Computed values

Q: What does GGA-PBEsol give for K2H4O2BrCl5 (P1)?
A: The density ρ is 1.798 g/cm3, the average nearest-neighbor distance is 1.758 angstrom, the a is 4.267 angstrom, the lattice constant b is 8.600 angstrom, the unit-cell parameter c is 9.381 angstrom and the mean interatomic distance between bromine and its 2 nearest neighbouring atoms is 2.396 angstrom.

Task: estimate the LDA result for SnBiSbTe₄ (P2₁/m) (remark: doubtful: the gap is so narrow that the bands may be crossed or inverted).
Answer: computed direct band gap 0.111 eV

Q: What does PBE+D3(BJ) give for a two-dimensional crystal of Mo₃S₄SeTe (Cm) (number of layers: 1) (remark: doubtful)?
A: The ionization energy is 5.27 eV.

Task: estimate the PET-MAD-S 1.6 (machine-learned potential) result for NaTlGa2Te4 (I422).
Answer: S-wave velocity of the polycrystalline material 1.474 km s⁻¹ and Debye temperature (elastic) 156.5 K

Task: estimate the GGA-PBE result for γ-CuTi-type TiAg.
Answer: mean atomic volume 17.5 Å3/atom
In the lab, TiAg (P4/mmm) shows a volume of 17.17 Å³/atom (diffraction).

Task: estimate the GGA-PBE result for SnBi (Cmce).
Answer: N(E) within ~0.2 eV of EF 0.524 states/eV per atom

Q: What does LDA give for a two-dimensional crystal of CdSn₃O₄ (Amm2) (2L) (remark: doubtful)?
A: The electron affinity is 4.89 eV.

Q: What does MACE-MPA-0 (machine-learned potential) give for Si2GeSn (R3m)?
A: The mean atomic volume is 24.4 Å3/atom.

Q: What does GGA-PBEsol give for an Al₂PAs(11-20) slab (R3m) (7.9 Å slab)?
A: The electron affinity is 4.41 eV.

Q: What does GGA-PBEsol give for a slab model of the (001) surface of LiTiO₂ (~8 Å thick)?
A: The work function Φ is 2.43 eV.

Q: What does LDA give for FeOCl-type TiNI?
A: The mean atomic volume is 20.0 Å3/atom.
As measured, it has a volume of 20.68 Å³/atom (diffraction).

Task: estimate the LDA result for neutral Vac_Ir in IrCoSi₂ (P2₁) (32-atom cell, chemical potentials of the pure elements) (remark: doubtful: it includes the strain energy of another functional's geometry).
Answer: formation enthalpy 1.46 eV

Task: estimate the r²SCAN result for a neutral N interstitial in HfB2 (P-3m1) (54-atom cell).
Answer: N(E) within ~0.4 eV of EF 0.113 states/eV per atom

Q: What does LDA give for the (010) surface of KYAl8 (C2/m) (4.3 Å film)?
A: The work function Φ is 3.98 eV.

Task: estimate the GGA-PBEsol result for Sn2SeTe (R-3m).
Answer: E_form -0.36 eV atom⁻¹

Task: estimate the MACE-MPA-0 (machine-learned potential) result for LaYS₃ (P3m1).
Answer: mean atomic volume 25.4 Å3/atom